DFT results

Calculations on SrPbTi2O6 (Amm2) with SevenNet-l3i5+D3(BJ) (machine-learned potential) yield a minimum optical phonon frequency ω<sub>min</sub> at the Γ point (imaginary modes negative) of 60.38 cm⁻¹. With PBE+D3(BJ), we obtain for zinc-blende ZnO a mean atomic volume of 12 A^3/atom. As measured, ZnO (P63mc) has a volume of 11.90 Å³/atom (293 K, diffraction). With WC, we obtain for K<sub>2</sub>Sn<sub>2</sub>H<sub>5</sub>Br (P4/mmm) (at 1 GPa) (remark: doubtful) a density of electronic states g(E) within roughly 0.2 eV on either side of the Fermi level of 0.095 states/eV per atom. Calculations on SmPtGa3 (I-4m2) with DFT-PBEsol (remark: not the ground state) yield a density ρ of 9.912 g/cm3, a nearest-neighbor distance averaged over all atoms of 2.643 Å, an a-axis lattice constant of 4.141 Å, a c of 10.84 Å and a ⟨d⟩ from the Sm site to its 16 NNs of 3.295 Å. Calculations on NaNbO<sub>3</sub> (R3m) (+0.8% uniaxial strain along [0001]) with DFT-PBEsol (remark: doubtful) yield a hole effective mass (harmonic mean over directions) of 1.626 m₀. With PET-MAD-S 1.6 (machine-learned potential), we obtain for Zr2CN (R-3m) a mean atomic volume of 13 A^3/atom. Calculations on Li<sub>3</sub>Br<sub>2</sub>I (I4/mmm) with MACE-MPA-0 (machine-learned potential) yield an E<sub>form</sub> of -1.5 eV per atom. With LAK, we obtain for CuMnO<sub>2</sub> (P-1) a magnetization M of 0.0 μ_B/atom. Calculations on Mo<sub>3</sub>SnTe<sub>8</sub> (Pmm2) with rev-vdW-DF2 yield an a-axis lattice constant of 3.512 Å, a b of 15.24 Å, a c of 6.089 Å, a density ρ of 7.271 g/cm3, a nearest-neighbor distance averaged over all atoms of 2.780 Å and a distance from molybdenum to the closest atom in its first coordination shell of 2.726 Å. Calculations on CsCl-type MgY with DFT-PBE yield a density of electronic states g(E) within roughly 0.2 eV on either side of the Fermi level of 1.265 states/eV per atom, a Fermi velocity averaged over the Fermi surface of 2.909 10⁵ m/s, a shear modulus (VRH average) of 21.14 GPa, a VRH-averaged elastic modulus E of 54.26 GPa, a C<sub>11</sub> of 52.86 GPa and a C<sub>12</sub> of 36.20 GPa. In the lab, it shows a shear modulus of 26.8 GPa (Voigt average from measured stiffnesses), a C11 of 53.3 GPa and a C12 of 36.4 GPa. Calculations on a sheet of PtZrTiS6 with hybrid DFT (HSE06) yield an IP of 6.8 eV. With DFT (LDA), we obtain for Pb2ZrTiO6 (P4/mmm) a theoretical bandgap energy of 2.2 eV.